Q: What does PBEsol give for Mg replacing Ti (Mg_Ti) in TiAl (C2/m, No. 12) (1 out of 18)?
A: The mean density of states in a window of roughly ±0.4 eV centred on EF is 0.660 states/eV per atom.

Task: estimate the rev-vdW-DF2 result for Se replacing Cl (Se_Cl) in WZrSb₂Cl₂ (P6̄m2, No. 187) (x_Se = 25%).
Answer: mean density of states in a window of roughly ±0.4 eV centred on EF 0.615 states/eV per atom

Task: estimate the PBE result for Sb replacing Ge (Sb_Ge) (next to 4 Ge) in Ge₂Si₂C (Cm, No. 8) (1 out of 12).
Answer: mean density of states in a window of roughly ±0.4 eV centred on EF 0.195 states/eV per atom

Q: What does PBE give for IrPtSi2 (P21/m)?
A: The mean density of states in a window of roughly ±0.4 eV centred on EF is 0.166 states/eV per atom.

Task: estimate the PBE result for Al replacing Fe (Al_Fe) (site 1 of 4) in NiFe (P4mm, No. 99) (x_Al = 25%).
Answer: mean density of states in a window of roughly ±0.4 eV centred on EF 0.831 states/eV per atom, near-EF spin polarization -40.45 %, total magnetization of the cell 9.323 Bohr magnetons and maximum site-projected spin moment 2.692 Bohr magnetons

Task: estimate the r²SCAN result for Cu (Fm-3m).
Answer: mean density of states in a window of roughly ±0.4 eV centred on EF 0.312 states/eV per atom

Task: estimate the PBEsol result for P replacing As (P_As) (next to 2 As, 2 Cr and 4 V) in VCrAs₂ (Pmc2₁, No. 26) (x_P = 25%) (remark: doubtful: the average over energy may be far from the value at the Fermi level itself, and can even change the other way).
Answer: mean density of states in a window of roughly ±0.4 eV centred on EF 0.773 states/eV per atom

Task: estimate the PBE result for Al replacing Si (Al_Si) in WSiC₂ (R3m, No. 160) (1 out of 7).
Answer: mean density of states in a window of roughly ±0.4 eV centred on EF 0.371 states/eV per atom

Q: What does PW91+SOC give for BaCaCd₄Sb₄ (P2/m, No. 10)?
A: The mean density of states in a window of roughly ±0.4 eV centred on EF is 0.062 states/eV per atom.

Q: What does LDA give for HfTi₃N₄ (Cmmm, No. 65)?
A: The mean density of states in a window of roughly ±0.4 eV centred on EF is 0.415 states/eV per atom.

Task: estimate the PBE result for a neutral H interstitial defect (Hᵢ) in CrB-type NiB (24-atom supercell).
Answer: mean density of states in a window of roughly ±0.4 eV centred on EF 0.309 states/eV per atom

Task: estimate the PBEsol result for TaWSi₂C₄ (P3m1, No. 156).
Answer: mean density of states in a window of roughly ±0.4 eV centred on EF 0.374 states/eV per atom

Q: What does LDA give for Sr₃CdIrO₆ (R3̄c, No. 167) (remark: doubtful)?
A: The mean density of states in a window of roughly ±0.4 eV centred on EF is 0.365 states/eV per atom and the near-EF spin polarization is -26.29 %.

Q: What does PBEsol give for WMoGeSi3 (Cm)?
A: The mean density of states in a window of roughly ±0.4 eV centred on EF is 0.154 states/eV per atom.

Task: estimate the PBE result for Y replacing La (Y_La) in LaCu₂ (P6/mmm, No. 191) (1 out of 12).
Answer: mean density of states in a window of roughly ±0.4 eV centred on EF 0.650 states/eV per atom

Q: What does r²SCAN give for Cl substituting for C in VNbCN (R3m) (1 in 7)?
A: The mean density of states in a window of roughly ±0.4 eV centred on EF is 0.553 states/eV per atom.

Task: estimate the LDA result for Ag replacing Pd (Ag_Pd) (8-fold site) in CaPd₅ (P6/mmm, No. 191) (1 out of 30).
Answer: mean density of states in a window of roughly ±0.4 eV centred on EF 0.797 states/eV per atom

Q: What does PBE+D3(BJ) give for ScVTe₁₀ (Amm2, No. 38)?
A: The mean density of states in a window of roughly ±0.4 eV centred on EF is 0.352 states/eV per atom, the near-EF spin polarization is 25.23 % and the maximum site-projected spin moment is 1.059 Bohr magnetons.

Q: What does PBEsol give for a neutral Ta vacancy defect (Vac_Ta) in ZrTa₂C₃ (P3̄m1, No. 164) (24-atom supercell)?
A: The mean density of states in a window of roughly ±0.4 eV centred on EF is 0.259 states/eV per atom.

Task: estimate the PBE result for TaNbC (P31m).
Answer: mean density of states in a window of roughly ±0.4 eV centred on EF 0.429 states/eV per atom

Task: estimate the PBEsol result for rock-salt ScC (Fm-3m).
Answer: mean density of states in a window of roughly ±0.4 eV centred on EF 0.705 states/eV per atom

Q: What does r²SCAN give for Pt substituting for Ni in D019 ZrNi3 (P63/mmc) (1 in 18)?
A: The mean density of states in a window of roughly ±0.4 eV centred on EF is 0.342 states/eV per atom.

Q: What does WC give for Sr₂Co₂O₅ (P4/mmm, No. 123) (remark: doubtful)?
A: The mean density of states in a window of roughly ±0.4 eV centred on EF is 0.545 states/eV per atom and the near-EF spin polarization is -82.41 %.

Task: estimate the LDA result for Na₂ZnHgH₆ (Fm3̄m, No. 225).
Answer: mean density of states in a window of roughly ±0.4 eV centred on EF 0.107 states/eV per atom

Q: What does r2SCAN+rVV10 give for Si replacing Al (Si_Al) in Mo₂CuNiAl₈ (P4/mmm, No. 123) (1 out of 16)?
A: The mean density of states in a window of roughly ±0.4 eV centred on EF is 0.179 states/eV per atom.

Task: estimate the PBE result for a neutral O interstitial in rhombohedral Sb (R-3m) (32-atom cell).
Answer: mean density of states in a window of roughly ±0.4 eV centred on EF 0.234 states/eV per atom

Q: What does r²SCAN give for Mn₂AlB₂ MAB phase (Cmmm, No. 65)?
A: The mean density of states in a window of roughly ±0.4 eV centred on EF is 0.400 states/eV per atom, the near-EF spin polarization is 43.07 % and the maximum site-projected spin moment is 0.533 Bohr magnetons.
As measured, Mn2AlB2 (Cmmm) has an ordered moment of 0.71 μB (for Mn, at 1.6 K, by neutron diffraction).

Q: What does PBEsol give for Bi replacing Si (Bi_Si) (site 5 of 5) in Si₅C₃Ge₂ (Cm, No. 8) (1 out of 15)?
A: The mean density of states in a window of roughly ±0.4 eV centred on EF is 0.152 states/eV per atom.

Task: estimate the r2SCAN+D3(BJ) result for Se replacing As (Se_As) in SrCu₄As₂ (R3̄m, No. 166) (1 out of 8).
Answer: mean density of states in a window of roughly ±0.4 eV centred on EF 0.198 states/eV per atom

Q: What does MS2 give for CaF2-type CoSi₂?
A: The mean density of states in a window of roughly ±0.4 eV centred on EF is 0.342 states/eV per atom.

Task: estimate the LDA result for Zr replacing vanadium (Zr_V) (5-fold site) in BiVC₂ (P3m1, No. 156) (x_Zr = 12.5%).
Answer: mean density of states in a window of roughly ±0.4 eV centred on EF 0.451 states/eV per atom

Q: What does PBEsol give for Nb₆BC₃ (C2, No. 5)?
A: The mean density of states in a window of roughly ±0.4 eV centred on EF is 0.405 states/eV per atom.